First-principles data

We ran SCAN0 on rock-salt magnesium selenide and found that its computed smallest direct gap is 4.741 eV. In the lab, MgSe (zinc blende, F-43m) shows a band gap of 4.05 eV (300 K).
When MgBeZn2S4 (R3m) is calculated with LDA+U, the cell volume per atom is 17.8 Å³/atom.
We ran DFT (PBEsol) on As4 Li4 Mg1 Zn3 (P-43m) and found that its E_form is -0.55 eV/atom.
When half-Heusler lithium zinc arsenide (at 1.5 gigapascals) is calculated with DFT (LDA), the cell volume per atom is 15.9 Å³/atom.
When Mo2 Nb3 Ta2 (R-3m) is calculated with DFT (r2SCAN), the phonon-limited in-plane resistivity ρab at room temperature is 15.47 micro-ohm cm, the phonon resistivity ρph parallel to c at room temperature is 16.77 micro-ohm cm, the λe-ph is 0.662 and the electronic mean free path at room temperature is 5.058 nm.
We ran r²SCAN+rVV10 on As2 Bi1 Sb1 (R3m) (remark: doubtful) and found that its mean Fermi velocity ⟨vF⟩ is 4.937 10⁵ m/s.
When CaFe2Al3 (P4/mmm) (+2.25% shear strain between [110] and [001]) is calculated with DFT (r2SCAN), the density of states N(E) averaged over approximately EF ± 0.2 eV is 0.502 states/eV per atom, the near-EF spin polarization is -31.37 %, the maximum site-projected spin moment is 2.424 Bohr magnetons, the energy difference ΔE with respect to the unstrained lattice is 1.350 meV/atom and the stress in shear is 1.290 GPa.
We ran GAM on Ba1 Cu1 Sn2 (R-3m) and found that its frequency of the lowest Γ-point optical mode (negative values denote imaginary frequencies) is 53.24 cm^-1.
We ran HSE06+D3(BJ) on Mg6 S5 Te1 (Cm) and found that its E_form is -1.43 eV/atom.
We ran DFT (PBEsol) on Al1 Ga5 P4 Sb2 (Pmm2) (remark: without LO-TO splitting) and found that its top zone-centre optical mode is 409 cm^-1.
When Al2 Sc1 Si1 (Cmcm) is calculated with PET-MAD-S 1.6 (machine-learned potential), the bulk modulus B0 is 90 GPa.
When In1 K1 S2 (R3m) is calculated with MGGAC, the computed energy gap is 3.15 eV.
We ran hybrid DFT (HSE06) on F1 Ga1 Mo1 O4 (P4/nmm) (at 12 gigapascals) and found that its frequency of the lowest Γ-point optical mode (negative values denote imaginary frequencies) is -142.8 cm^-1.
When SrNi2B2N (I4/mmm) is calculated with DFT (PBEsol), the frequency of the lowest Γ-point optical mode (negative values denote imaginary frequencies) is 164.6 cm^-1, the phonon-limited in-plane resistivity ρab at room temperature is 31.26 micro-ohm cm, the phonon resistivity ρph parallel to c at room temperature is 47.36 micro-ohm cm, the λe-ph is 0.854 and the electronic mean free path at room temperature is 3.712 nm.
We ran hybrid DFT (HSE06) on WGe2 (P6222) and found that its cell volume per atom is 14.9 Å³/atom.
We ran DFT (r2SCAN) on Na1 Pb1 Sb1 (F-43m) and found that its cell length a is 7.461 Å, its density is 5.629 g/cc and its avg. NN distance rNN is 3.231 Å.
We ran DFT (PBEsol) on Cu2SnGeTe4 (I-42m) and found that its density is 5.778 g/cc, its avg. NN distance rNN is 2.615 Å, its cell length a is 6.153 Å, its c lattice constant is 12.58 Å and its average nearest-neighbor distance at the 4-coordinate Cu site is 2.534 Å.
We ran hybrid DFT (HSE06) on Cs2 F6 Pb1 (P-3m1) and found that its computed smallest direct gap is 5.886 eV.
When Hf3 N4 V1 (Pmmm) (lattice fixed to that of Hf3TiN4) is calculated with BLYP, the density of states N(E) averaged over approximately EF ± 0.2 eV is 0.530 states/eV per atom and the maximum site-projected spin moment is 0.000 Bohr magnetons.
When TaTiC2 (Pmmn) is calculated with r²SCAN+SOC, the cell volume per atom is 10.6 Å³/atom.
We ran hybrid DFT (HSE06) on Pd3Se2 (R32) and found that its frequency of the lowest Γ-point optical mode (negative values denote imaginary frequencies) is 114.4 cm^-1.
When PtTeI2 (P21/m) is calculated with r²SCAN+rVV10, the me* is 0.41 m_0.
We ran N12-SX on magnesium germanium nitride (MgGeN2) (R3m) and found that its computed energy gap is 1.70 eV. In the lab, MgGeN2 (Pna21) shows a band gap of 4.28 eV (film, optical transmittance).
When Na7 O6 Ta1 (R3) is calculated with DFT (r2SCAN), the me* is 0.46 m_0.